PBE+U run on AlCoEu (Pnma) finished: cell volume per atom = 19.7 Å3/atom
PBE0@PBE run on Hf5S7Se3 (P3m1) finished: calculated bandgap = 1.43 eV
MACE-MPA-0 (machine-learned potential) run on Ir3LaB2 (P6/mmm) finished: E_f = -0.65 eV/atom
r2SCAN run on Co7Ti4Ge6 (Im-3m), at 4.5 GPa finished: cell volume per atom = 12.6 Å3/atom
PBE0@PBE run on GeSiN2O (Cc), (001)-plane biaxial strain: +3% finished: calculated smallest direct gap = 5.398 eV
PBEsol run on rock-salt HfN (Fm-3m) finished: density of states N(E) averaged over approximately E_F ± 0.2 eV = 0.294 states/eV per atom, ⟨v_F⟩ = 11.31 10⁵ m/s, VRH shear modulus G = 162.8 GPa, Young's modulus (Voigt–Reuss–Hill average) = 410.1 GPa, single-crystal elastic constant C11 = 619.6 GPa, single-crystal elastic constant C12 = 117.1 GPa [observed: shear modulus 202 GPa (cubic), Young's modulus 420 GPa (ceramic, 298 K, stoichiometric, porosity unknown), C11 679 GPa (295 K, neutron scattering), C12 119 GPa (rock salt)]
PET-MAD-S 1.6+D3(BJ) (machine-learned potential) run on TiGeO4 (P2_1/c), -1.5% uniaxial strain parallel to [100] finished: energy relative to the unstrained structure = 1.760 meV atom⁻¹, uniaxial stress σ (positive in tension) = -3.730 GPa
EAM (force field) run on Ni2Pt3Fe5 (P4/mmm) (remark: without LO-TO splitting) finished: highest phonon wavenumber at q = 0 (without LO–TO splitting) = 302 cm^-1
r2SCAN run on ZnF2 (Fm-3m) finished: cell volume per atom = 10.4 Å3/atom [observed: ZnF2 (P42/mnm): volume 11.56 Å³/atom (293 K, diffraction)]
r2SCAN run on cubic LaCoO3 (Pm-3m) (remark: doubtful) finished: largest atomic spin magnetic moment = 1.427 μ_B
PBE run on TaP (I4_1md) finished: cell volume per atom = 15.8 Å3/atom
optB88-vdW run on ordered In0.5Ga0.5P0.5Sb0.5 (R3m), at 3 GPa finished: cell volume per atom = 27.2 Å3/atom
PBE run on PbSb2O6-type CaSb2O6 (P-31m) finished: cell volume per atom = 14.4 Å3/atom [observed: volume 13.27 Å³/atom (294 K, diffraction)]
PBE run on Ir5MnSc2B2 (P4/mbm) finished: cell volume per atom = 13.6 Å3/atom
PET-MAD-S 1.6 (machine-learned potential) run on AgP2 (P2_1/c), (001)-plane biaxial strain: +2% finished: cell volume per atom = 19.3 Å3/atom [observed: unstrained AgP2 (P21/c): volume 18.76 Å³/atom (diffraction)]
PET-OMat-S (machine-learned potential) run on HgAuNi6 (P-6m2), (11-20)-plane biaxial strain: +0.75% finished: cell volume per atom = 12.9 Å3/atom